DFT results

| crystal | space group | case | functional | remark | result | observed |
|---|---|---|---|---|---|---|
| MnRhIr | P4/mmm | transition: Néel | r²SCAN disordered spins | - | mean-field Néel temperature from disordered spins 1716 K | - |
| Sr3Fe2O4F4 | Imm2 | - | r²SCAN+U | - | net moment 0.00 μB per atom | - |
| YHfFe4 | F-43m | - | DFT (r2SCAN) | - | energy of formation -0.08 eV per atom | - |
| Mg(ClO4)2·2H2O | C2/m | - | r²SCAN+rVV10 | - | energy of formation -0.79 eV per atom | formation enthalpy = -1216.3 kJ/mol for Mg(ClO4)2(H2O)2 |
| Ti4Nb3Ga | Im-3m | - | DFT (PBE) | - | net moment 0.00 μB per atom | - |
| KTi2VO6 | P-1 | - | r²SCAN+rVV10 | - | shear modulus 30 GPa; Young's modulus 79 GPa | - |
| Hf2Ti3Nb3Ge2 | I-4m2 | - | DFT (r2SCAN) | - | energy of formation -0.39 eV per atom | - |
| RbMgPO4·6H2O | Pmn21 | - | r²SCAN+rVV10 | - | net moment 0.00 μB per atom | - |
| BaPtC2 | P4/mmm | - | hybrid DFT (HSE06) | - | calculated band gap 0.40 eV | - |
| Mg2InO2(BO3) | P2/m | - | DFT (r2SCAN) | - | density 4.51 g/cm³; cohesive energy 5.50 eV/atom | - |
| orthorhombic bismuth selenide | Pnma | - | r²SCAN+rVV10 | - | density 7.65 g/cm³; energy above competing phases 11 meV/atom; cohesive energy 3.07 eV/atom | Bi2Se3 (R-3m): cohesive energy = 2.62 eV per atom (heats of formation); Bi2Se3 (tetradymite, R-3m): density = 7.51 g/cm³ |
| 2H-tin disulfide | P-3m1 | - | DFT (r2SCAN) | - | volume 24.4 Å³ per atom | - |
| VSe (vanadium monoselenide) | P63/mmc | - | DFT (r2SCAN) | - | net moment 0.00 μB per atom | - |
| Li5Mo3O8 | R3m | - | DFT (r2SCAN) | - | largest atomic moment 0.16 μB; magnetisation 0.08 T; lead of parallel spins over the best other order 0.0 meV per magnetic atom | - |
| Gd2Fe2Br | P63/mmc | - | r²SCAN+rVV10 | the magnetic order is undecided | net moment 2.48 μB per atom | - |
| half-Heusler TiPtGe | F-43m | - | DFT (r2SCAN) | - | density 9.97 g/cm³; energy above competing phases -232 meV/atom; cohesive energy 5.72 eV/atom | - |
| Ba3CoO5 | I4/mcm | - | r²SCAN+U | - | density 5.92 g/cm³; energy above competing phases -12 meV/atom | - |
| Cr2NbWO8 | Cm | - | DFT (r2SCAN) | - | density 5.70 g/cm³; cohesive energy 6.14 eV/atom | - |
| RuZnGe | Fdd2 | - | DFT (r2SCAN) | - | energy of formation -0.20 eV per atom | - |
| MnSnF6 | R-3 | - | r²SCAN+U+rVV10 | - | largest atomic moment 4.27 μB; magnetisation 0.00 T; lead of parallel spins over the best other order -2 meV per magnetic atom | - |
| Cs2PbSeBr6 | I4/m | - | r²SCAN+rVV10 | - | volume 37.8 Å³ per atom | - |
| V3F8 | P2/m | - | r²SCAN+rVV10 | - | energy of formation -3.21 eV per atom | - |
| Li6Cd3As4 | R3m | - | DFT (r2SCAN) | - | shear modulus 34 GPa; Young's modulus 82 GPa | - |
| FePO4 (iron phosphate) | Cc | - | r²SCAN+U | - | volume 16.8 Å³ per atom | FePO4 (P3121): volume = 13.73 Å³/atom (diffraction) |